We ran HSE06 on Pb4SiGe3 (Pmm2) and found that its V/N is 30.3 Å^3/atom. When rhombohedral TaWTiC3 (R3, no. 146) is calculated with r²SCAN+SOC, the V/N is 10.9 Å^3/atom. We ran PBEsol on orthorhombic Pb4GeTe5 (Immm, no. 71) and found that its V/N is 31.9 Å^3/atom. We ran PET-MAD-S 1.6 (machine-learned potential) on tetragonal Fr2NbSeBr5 (I4mm, no. 107) and found that its V/N is 35.7 Å^3/atom. We ran r2SCAN on tetragonal Na2HgSe2 (I4/mmm, no. 139) (+1.6% (001) biaxial strain) and found that its V/N is 30.3 Å^3/atom. We ran HISS on trigonal TiWSi2C4 (P3m1, no. 156) and found that its V/N is 11.4 Å^3/atom. When AgRhPbS4 (Imma) is calculated with r2SCAN, the V/N is 21.3 Å^3/atom. When orthorhombic LaY3Co4 (Imm2, no. 44) is calculated with MACE-MPA-0 (machine-learned potential), the V/N is 20.9 Å^3/atom. When tetragonal BeCdGe2As4 (I-4, no. 82) (under uniaxial strain of -1% in the [001] direction) is calculated with PET-OMat-S (machine-learned potential), the V/N is 23.2 Å^3/atom. We ran HSE06 on orthorhombic HfVZnGa (F222, no. 22) and found that its V/N is 15.9 Å^3/atom. We ran PBEsol on orthorhombic Na2CdCl4 (Cmmm, no. 65) and found that its V/N is 24.9 Å^3/atom. We ran LDA on rhombohedral ordered Cd0.5Hg0.5S (R3m, no. 160) (under an applied pressure of 6 GPa) and found that its V/N is 22.7 Å^3/atom. We ran HSE06 on cubic ordered Ta0.5Nb0.5Co3 (Fm-3m, no. 225) (+2% (110) biaxial strain) and found that its V/N is 11.8 Å^3/atom. We ran N12 on tetragonal TiVSi (P4/nmm, no. 129) (under uniaxial strain of +1% in the [100] direction) and found that its V/N is 14.1 Å^3/atom. When B1 NbC (+2% (110) biaxial strain) is calculated with r2SCAN, the V/N is 11.6 Å^3/atom. In experiments on unstrained NbC (Fm-3m), the volume is 11.16 Å³/atom (diffraction). When Mg2SSe (I-42d) is calculated with LDA, the V/N is 24.1 Å^3/atom. When tetragonal Y4Zr4PbSb3 (I4mm, no. 107) is calculated with HSE12s, the V/N is 25.7 Å^3/atom. We ran PET-MAD-S 1.6+D3(BJ) (machine-learned potential) on tetragonal ordered Sn0.75Si0.25O2 (P-4m2, no. 115) (under an applied pressure of 2.5 GPa) and found that its V/N is 12.2 Å^3/atom. We ran PBEsol on trigonal Sc3AsS2 (P-3m1, no. 164) and found that its V/N is 18.0 Å^3/atom. When trigonal CGe2Si5 (P3m1, no. 156) is calculated with LDA, the V/N is 17.8 Å^3/atom. We ran r²SCAN+rVV10 on GeS (P3m1) and found that its V/N is 23.6 Å^3/atom. In experiments on GeS (Pnma), the volume is 20.54 Å³/atom (diffraction). We ran TM on cubic Sr2Rh (Fm-3m, no. 225) and found that its V/N is 32.0 Å^3/atom. When tetragonal Rh3Pt3Au2Zn4 (I4/mmm, no. 139) is calculated with HSE06, the V/N is 14.5 Å^3/atom. When hexagonal Ag3Zn (P63/mmc, no. 194) is calculated with r2SCAN, the V/N is 16.5 Å^3/atom.